formula & symmetry & system & theory & remark & result & observed \\
\hline
Sc₄AsN₃ & Cm & - & PET-MAD-S 1.6 (machine-learned potential) & - & energy of formation -1.65 eV/atom & - \\
SnZnS₂ & P4mm & - & rev-vdW-DF2 & - & mean Fermi velocity 4.296 10⁵ m/s & - \\
Ti₃C₂Si MAX phase & - & - & DFT-PBE & - & density of states within about 0.4 eV of the Fermi level 0.303 states/eV per atom & - \\
Sn₂NiPdCu₄ & Pmm2 & - & MACE-MPA-0 (machine-learned potential) & - & shear modulus (Hill average) 39.34 GPa; Young's modulus (Hill average) 106.7 GPa; Poisson's ratio (Hill average) 0.355; longitudinal speed of sound in a polycrystal 4.312 km/s; transverse speed of sound in a polycrystal 2.042 km/s; elastic Debye temperature 280.9 K & - \\
ScSi₂NbO₈ & I4̄m2 & (001) in-plane biaxial strain of +3.6% & RPBE & - & hole mass (harmonic mean over directions) 2.232 m_e & - \\
ordered Sn₀.₆Ge₀.₄ & P4/mbm & +1% [110] uniaxial strain & DFT-PBE & - & volume 24.5 Å³/atom & - \\
BaFeO3 & Pm-3m & spins alternating (110) planes & DFT-HSE06 & - & computed band gap 0.00 eV & - \\
GaInSSe & Pm & -0.75% [100] uniaxial strain & DFT (LDA) & - & mean electron mass 0.10 m_e & - \\
YSc2Ga3N6 & C2/m & - & PET-OMAD-S (machine-learned potential) & - & bulk modulus 166 GPa & - \\
CsCl-type nickel monosilicide & - & - & vdW-DF2 & - & volume 12.4 Å³/atom & NiSi (Pnma): volume 12.15 Å³/atom (diffraction) \\
AlRu₄NbTi₂ & R3̄m & (112̄0) in-plane biaxial strain of +0.8% & DFT-PBE & - & lattice constant c 21.61 Å; density 8.661 g/cm³; mean distance to the nearest neighbour 2.646 Å; shortest distance from Nb to its first shell of neighbours 2.665 Å; longest distance from Nb to its first shell of neighbours 2.689 Å; strain normal to the (11-20) plane -0.659 % & - \\
Zn₄HgAs₃ & P4/mmm & - & optB88-vdW & - & volume 22.3 Å³/atom & - \\
VTiGe₄ & F222 & -0.8% [100] uniaxial strain & PET-MAD-S 1.6 (machine-learned potential) & - & volume 15.0 Å³/atom & - \\
CsCl-type GaNi & - & - & MACE-MPA-0 (machine-learned potential) & - & volume 12.4 Å³/atom & volume 12.09 Å³/atom (diffraction) \\
PbGe₂SiTe₅ & P3m1 & - & DFT (LDA) & doubtful & density of states within about 0.2 eV of the Fermi level 0.450 states/eV per atom & - \\
KNaCr2Se4 & C2/m & spins ferromagnetic & vdW-DF-cx & doubtful & mean electron mass 0.39 m_e & - \\
HfGeN₂ & P4/mmm & - & LAK & - & density of states within about 0.2 eV of the Fermi level 0.313 states/eV per atom; mean Fermi velocity 7.398 10⁵ m/s & - \\
Ga₂In₅Sb₇ & R3m & - & MACE-MPA-0 (machine-learned potential) & - & energy of formation -0.12 eV/atom & - \\
Pb5SSe4 & Immm & +3.6% uniaxial strain along [001], other dimensions held & DFT-r2SCAN & - & mean distance to the nearest neighbour 3.068 Å; shortest distance from S to its first shell of neighbours 3.057 Å; longest distance from S to its first shell of neighbours 3.072 Å & - \\
MgHgPtGd & F4̄3m & - & DFT-PBEsol & - & computed band gap 0.00 eV & - \\
ordered Sn₀.₅Si₀.₅O₂ & Pmmm & - & DFT-PBE & - & hole mass (harmonic mean over directions) 1.724 m_e & - \\
tantalum diarsenide (TaAs₂) & I4/mmm & - & DFT-PBEsol & - & energy of formation -0.32 eV/atom & - \\
tungsten ditelluride (WTe₂) & - & two-dimensional structure, biaxial in-plane strain ε = -0.5% & Stillinger-Weber (force field) & without LO-TO splitting & top optical phonon 264 cm-1 & - \\
RuRhCo2 & P3m1 & +1.5% biaxial strain in the (0001) plane, other dimensions held & DFT-PBEsol & - & mean distance to the nearest neighbour 2.500 Å; shortest distance from Co to its first shell of neighbours 2.440 Å; longest distance from Co to its first shell of neighbours 2.657 Å & - \\
NdGeSi & Imma & (001) in-plane biaxial strain of -3% & DFT-PBE & - & volume 21.3 Å³/atom & - \\
PdPtFe₂ & P4/mmm & (100) in-plane biaxial strain of -2% & EAM (force field) & - & energy relative to the unstrained cell 5.995 meV/atom; mean in-plane stress, positive in tension -3.821 GPa & - \\
TiSnPb₂O₆ & Pmm2 & - & DFT-PBEsol & - & lowest optical phonon at the zone centre (negative if imaginary) -32.36 cm⁻¹ & - \\
Co₃Ba₂As₂P₂ & Ibam & - & DFT-PBE & - & largest spin moment on one atom 0.000 μB & - \\
ordered NiGe₀.₂₅Si₀.₇₅ & R3 & - & PET-OMat-S (machine-learned potential) & - & volume 11.9 Å³/atom & - \\
6H-silicon carbide & P6₃mc & relaxed from P63mc polymorph 2 & DFT-PBEsol & - & computed smallest direct gap 3.026 eV & SiC (cubic, F-43m): smallest direct gap 6.0 eV (300 K) \\
Al₅GaPSb₄As & Pm & - & SCAN & - & computed smallest direct gap 0.698 eV & - \\
WRuCuAl & Pmmm & - & DFT-r2SCAN & - & longest distance from Al to its first shell of neighbours 3.066 Å & - \\